Formula & Space group & System & Theory & Remark & Result & experiment \\
\hline
plutonium iridium rhodium boride Pu$_2$Ir$_3$Rh$_3$B$_4$ & P6/mmm & - & PBEsol+SOC & - & density of states within about 0.4 eV of the Fermi energy 0.853 states/eV per atom; max. atomic spin moment m$_s$ 4.792 Bohr magnetons; maximum absolute local orbital moment 3.039 Bohr magnetons & - \\
Sn$_2$Pb$_2$SSe$_3$ & R$\bar{3}$m & - & HSE06 & - & calculated max. energy gap near E$_F$ 0.223 eV; calculated electronic gap between occupied and empty levels 0.223 eV & - \\
radium magnesium antimonide Ra$_2$MgSb$_2$ & Ibam & Sn on the Sb site, site fraction 1/12 & TASK & - & total magnetization of the cell 1.031 Bohr magnetons; max. atomic spin moment m$_s$ 0.287 Bohr magnetons & - \\
cubic perovskite TaKO$_3$ & - & - & SOGGA11 & - & calculated max. energy gap near E$_F$ 2.368 eV; calculated electronic gap between occupied and empty levels 2.368 eV & band gap = 3.5 eV (perovskite) \\
B1 GaP & - & neutral interstitial Li atom, supercell size: 32 atoms & r2SCAN & - & maximum host-atom displacement 0.272 Å & - \\
potassium titanium oxide K$_2$Ti$_2$O$_5$ & C2/m & (010) surface, 3.8-Å-thick slab & SevenNet-0+D3(BJ) (machine-learned potential) & - & surface energy γ 0.7 J/m2 & - \\
δ-TaNO & - & neutral O vacancy, supercell size: 30 atoms & r2SCAN & - & maximum host-atom displacement 0.113 Å & - \\
strontium iridium cobalt boride SrIrCoB$_2$ & I$\bar{4}$m2 & (100) surface, 7.5-Å-thick slab & r2SCAN & - & mean distance to the closest neighbouring atom 2.179 Å; z$_{max}$ − z$_{min}$ of the slab's atomic positions 5.887 Å; shortest interatomic distance d$_{min}$ 1.950 Å & - \\
BaCa$_2$Au$_2$ intermetallic & I4/mmm & Cd on the Au site, site fraction 1/10 & HSE06 & - & density of states within about 0.4 eV of the Fermi energy 0.623 states/eV per atom & - \\
Cu$_{11}$Al intermetallic & P$\bar{6}$2m & (10$\bar{1}$0) surface, 7.6-Å-thick slab & HSE06 & - & workfunction 4.3 eV & - \\
magnesium tin selenide Mg$_3$SnSe$_4$ & I$\bar{4}$2m & (100) surface, 12.3-Å-thick slab & PET-MAD-S 1.6 (machine-learned potential) & - & surface energy γ 0.7 J/m2 & - \\
SrY3Zn4 & P4/mmm & neutral H interstitial, 32-atom cell, from the pure elements & r2SCAN+rVV10 & - & formation enthalpy -0.4 eV & - \\
magnesium lanthanum vanadium oxide MgLa$_2$VO$_6$ & R$\bar{3}$ & neutral Mg on the La site, 30-atom simulation cell, with respect to the elemental phases & HSE06 & doubtful: it includes the strain energy of another functional's geometry & formation enthalpy 4.4 eV & - \\
CaHf$_3$Pd$_{12}$ intermetallic & P4/mmm & Y on the Hf site (site 1 of 2), site fraction 1/6 & PET-OMat-S (machine-learned potential) & - & energy of substitution 0.0 eV & - \\
chalcopyrite MgSiAs$_2$ & - & Cu on the Mg site, site fraction 1/16 & HSE06 & - & calculated max. energy gap near E$_F$ 1.178 eV; total magnetization of the cell 1 Bohr magnetons; max. atomic spin moment m$_s$ 0.206 Bohr magnetons & undoped MgSiAs2 (I-42d): band gap = 1.83 eV \\
BaPt$_2$Zn$_4$ intermetallic & - & thin (100)-oriented layer, slab thickness of about 8 Å, indexed in the ordered cell, Zn atoms nearest the surface replaced with Cd & HSE06 & - & density of states within about 0.2 eV of the Fermi energy 0.302 states/eV per atom & - \\
TaVMo intermetallic & P4/nmm & (100) surface, 4.7-Å-thick slab & HSE06 & - & density of states within about 0.2 eV of the Fermi energy 0.701 states/eV per atom & - \\
PtNi$_3$ intermetallic & R$\bar{3}$m & (10$\bar{1}$0) surface, 5.3-Å-thick slab & HISS & - & workfunction 4.6 eV & - \\
Mg7Au2In & I4/mmm & neutral In vacancy, 50-atom cell, from the pure elements & AM05 & doubtful: it includes the strain energy of another functional's geometry & formation enthalpy 1.6 eV & - \\
WSiO4 & I-4m2 & - & SOGGA11 & doubtful: the cell and its end members may not have kept one structure & mixing enthalpy with respect to I41/amd WO$_2$ and I41/amd SiO$_2$ 290.6 meV atom⁻¹ & - \\
MgAg2SiS4 & I-42m & (100) surface, 5.5 Å film & r2SCAN & - & surface energy γ 0.4 J/m2 & - \\
Al$_3$B$_2$As$_5$ & Imm2 & (100) surface, 7.4-Å-thick slab & PBEsol+D3 & - & E$_{vac}$ − E$_{VBM}$ 5.1 eV & - \\
InAl2N2P & Cm & neutral P vacancy (next to 4 Al), 36-atom cell & r2SCAN+rVV10 & - & total magnetization of the cell 1 Bohr magnetons; max. atomic spin moment m$_s$ 0.103 Bohr magnetons & - \\
Ba2MgO3 & C2/c & (001) surface, 6.2 Å film & r2SCAN & - & electron affinity χ 1.3 eV & - \\
Ga$_2$PBi & I$\bar{4}$2d & - & HISS & - & calculated direct gap E$_g$,dir 0.765 eV & - \\
SnGeSe3 & P-31m & sheet, 2 layers & rev-vdW-DF2 & - & workfunction 5.3 eV & - \\
Rh$_2$BaGeP & I4mm & (100) surface, 6.0-Å-thick slab & vdW-DF3-opt1 & - & density of states within about 0.2 eV of the Fermi energy 0.536 states/eV per atom & - \\
palladium tin sulfide PdSnS & Pca2$_1$ & (010) surface, 12.2-Å-thick slab & PBEsol & - & mean distance to the closest neighbouring atom 2.435 Å; z$_{max}$ − z$_{min}$ of the slab's atomic positions 9.954 Å; shortest interatomic distance d$_{min}$ 2.328 Å & - \\
Fe$_4$NiAl$_3$ intermetallic & Cmmm & - & PBEsol & - & mean atomic volume 11 A^3/atom & - \\
lutetium scandium iron carbide LuScFe$_4$C$_4$ & F222 & - & PBEsol+DMFT & - & maximum long-time d-shell magnetic moment in the paramagnetic phase 0.167 Bohr magnetons; max. d-shell μ$_{inst}$ 1.693 Bohr magnetons; quasiparticle mass enhancement factor m*/m$_b$ 1.207 & - \\
CrSnO2 & P63/mmc & - & PBEsol+U & - & spin polarization near E$_F$ 5.44 %; max. atomic spin moment m$_s$ 3.051 Bohr magnetons & - \\
MnW3Fe2B4 & Amm2 & - & r2SCAN & - & density of states within about 0.4 eV of the Fermi energy 0.387 states/eV per atom; spin polarization near E$_F$ 3.92 %; max. atomic spin moment m$_s$ 2.642 Bohr magnetons & - \\